Simulation summary

Formula, Symmetry, Case, Theory, Remark, Result, experiment
SeTeZn₂, "P3m1, no. 156", -, PET-OMat-S (machine-learned potential), -, C44 18.88 GPa; polycrystalline Poisson's ratio ν (Hill average) 0.291; polycrystalline P-wave velocity 3.817 km/s; transverse elastic wave velocity in the polycrystal 2.072 km/s; θD from elastic constants 230.6 K, -
CrN₂Nb, "P-6m2, no. 187", treated as non-magnetic, r2SCAN+rVV10, -, DOS near EF (about ±0.4 eV) 0.641 states/eV per atom; energy referenced to the state obtained from a ferromagnetic (FM) initial guess 86.23 meV per Cr atom, -
CdPTe₃, "C2/m, no. 12", "+3.6% biaxial strain parallel to (001), zero out-of-plane strain", PBEsol+D3(BJ), doubtful: the gap is so narrow that the bands may be inverted, electron effective mass 0.12 m_0, -
AlN, F-43m, -, PBEsol+D3(BJ), -, mean atomic volume 10 Å^3/atom, AlN (P63mc): volume = 10.43 Å³/atom (diffraction)
GeNi₂Si, "P2₁/m, no. 11", at 8 GPa, RPBE, -, mean atomic volume 13 Å^3/atom, -
BaCrF₆Na, "P-31c, no. 163", -, PBE+U, -, unit-cell parameter a 5.687 Å; unit-cell edge length c 10.82 Å, -
Zn2Cd3Sn3O8, P4mm, -, r2SCAN+D3(BJ), doubtful: it includes the strain energy of another functional's geometry, heat of formation -1.1 eV atom⁻¹, -
Al₂Ni, "P-3m1, no. 164", -, r2SCAN+rVV10, doubtful: it includes the strain energy of another functional's geometry, heat of formation -0.3 eV atom⁻¹, -
KScSn2O6, P4/mmm, -, PBE, -, mean atomic volume 13 Å^3/atom, -
MoSSeTe₂W, "P3m1, no. 156", "+1.5% biaxial strain parallel to (0001), zero out-of-plane strain", r²SCAN, doubtful: it includes the strain energy of another functional's geometry, E(ε) − E(0) -0.631 meV per atom, -
Be₂Cr, "P6₃/mmc, no. 194", ε_biax = -2.4% in the (10-10) plane, PBEsol, doubtful, DOS near EF (about ±0.4 eV) 0.370 states/eV per atom, -
Ni₇Ru, "Im-3m, no. 229", -, PBEsol, -, mean atomic volume 11 Å^3/atom, -
Rb₄S₄V, "P-43m, no. 215", ε_biax = -2% in the (110) plane, PBE, -, mean atomic volume 33 Å^3/atom, -
AgCuCd, Imma, -, PBE, -, theoretical energy gap 0.0 eV, -
CoGe₂Ni, "Pmc2₁, no. 26", ε_biax = -0.75% in the (100) plane, PBE, -, mean atomic volume 13 Å^3/atom, -
GeTi, "F-43m, no. 216", -, PW91, -, heat of formation 0.4 eV atom⁻¹, -
zinc-blende ZnO, -, -, GW (G₀W₀@PBE), -, theoretical minimum direct energy gap 1.776 eV, band gap = 3.27 eV (zinc blende)
PbMg3S2Se2, Cmmm, -, PET-OMat-S (machine-learned potential), -, bulk modulus K 60 GPa, -
cobalt monogermanide (CoGe), "Pnma, no. 62", -, r²SCAN, -, mean atomic volume 13 Å^3/atom, -
Cs4SnGeCl12, R-3m, -, PET-OMat-S (machine-learned potential), -, softest optical mode frequency at q = 0 (negative if unstable) 23.34 1/cm, -
HfTiO4, Pc, +1.5% uniaxial strain along [001], PBEsol, -, mean atomic volume 11 Å^3/atom, -
Hg₃S₂Se, "P-3m1, no. 164", -, PBEsol, -, theoretical energy gap 0.0 eV, -
F₃RbSn, "Pm-3m, no. 221", -, WC, -, theoretical minimum direct energy gap 1.506 eV, -
AlAsNb₆, "Pm-3, no. 200", -, PET-OMAD-S (machine-learned potential), -, heat of formation -0.3 eV atom⁻¹, -
As₂Cu₃I₂Ta, "Cmm2, no. 35", ε_biax = +1.5% in the (010) plane, PBEsol, doubtful, maximum distance from Cu to its first-shell neighbors 3.111 Å, -
BEu₂MgSi₂, "Fddd, no. 70", -, PBE+U, -, mean atomic volume 22 Å^3/atom, -
CuC₅N₃H₄S, "P2₁, no. 4", -, r2SCAN+D3(BJ), -, electron effective mass 5.69 m_0, -
CdSb₄Sn₂Zn, "I-4, no. 82", -, MACE-MPA-0 (machine-learned potential), -, Hill-averaged shear modulus GH 12.95 GPa; VRH-averaged elastic modulus E 35.21 GPa; C11 50.84 GPa; C12 35.74 GPa; C13 36.89 GPa; C33 54.79 GPa, -
In₂S₅Zn₂, "P-3m1, no. 164", -, PBE+D3(BJ), -, heat of formation -0.6 eV atom⁻¹, -
GeSi, "Imm2, no. 44", ε_biax = +2% in the (001) plane, PBE, doubtful: the gap is so narrow that the bands may be crossed or inverted, theoretical energy gap 0.0 eV, "Si0.5Ge0.5 (alloy, amorphous): optical gap = 1.43 eV (film, hydrogenated a-Si,Ge:H, about 50 at.% Ge, magnetron sputtered, Tauc plot)"
GaIn₃Te₄, "I422, no. 97", ε_biax = +1.5% in the (110) plane, LDA, -, mean atomic volume 30 Å^3/atom, -
Ag₈AuIn₂Sb, "Amm2, no. 38", "+1.6% biaxial strain parallel to (001), zero out-of-plane strain", PBEsol, -, DOS near EF (about ±0.4 eV) 0.299 states/eV per atom; E(ε) − E(0) 6.469 meV per atom; average in-plane stress (tensile positive) 3.341 GPa, -